First-principles data

According to DFT (r2SCAN), Li3Pd [Fm-3m] has a bulk modulus B0 of 38 GPa.
At the DFT (r2SCAN) level, CsBaP [F-43m] shows a bulk modulus B0 of 22 GPa.
According to DFT (r2SCAN), NiTiTe2 [P-3m1] has a bulk modulus B0 of 57 GPa.
At the r2SCAN+rVV10 level, NaSbSe2 [Fd-3m] shows a bulk modulus B0 of 44 GPa.
According to DFT (r2SCAN), Pb4Ti3GeO12 [I4mm] has a bulk modulus B0 of 83 GPa.
At the DFT (r2SCAN) level, zinc orthosilicate [I-42d] shows a bulk modulus B0 of 149 GPa.
According to DFT-PBEsol, CaCuAg5 [I-4m2] has a bulk modulus B0 of 93 GPa.
At the DFT (r2SCAN) level, MgIn2GeP4 [Pmn2_1] shows a bulk modulus B0 of 69 GPa.
According to r2SCAN+U, Pr4Cu4O11 [P2/m] has a bulk modulus B0 of 153 GPa.
According to r2SCAN+rVV10, NaIn5Te6 [P-3m1] has a bulk modulus B0 of 43 GPa.
At the DFT (r2SCAN) level, B2 TaW shows a bulk modulus B0 of 257 GPa.
According to r2SCAN+U, YCr(BO3)2 [R-3] has a bulk modulus B0 of 177 GPa.
At the DFT (r2SCAN) level, ordered Ta0.75Nb0.25C [R-3m] shows a bulk modulus B0 of 332 GPa.
At the DFT (r2SCAN) level, YCrO4 [I41/a] shows a bulk modulus B0 of 156 GPa. In experiments on it, the bulk modulus is 151 GPa (powder, XRD in diamond-anvil cell).
At the r2SCAN+rVV10 level, LiMg4Cu4Ge4 [Pmm2] shows a bulk modulus B0 of 81 GPa.
According to r2SCAN+rVV10, Sb2SeS2 [R-3m] has a bulk modulus B0 of 36 GPa.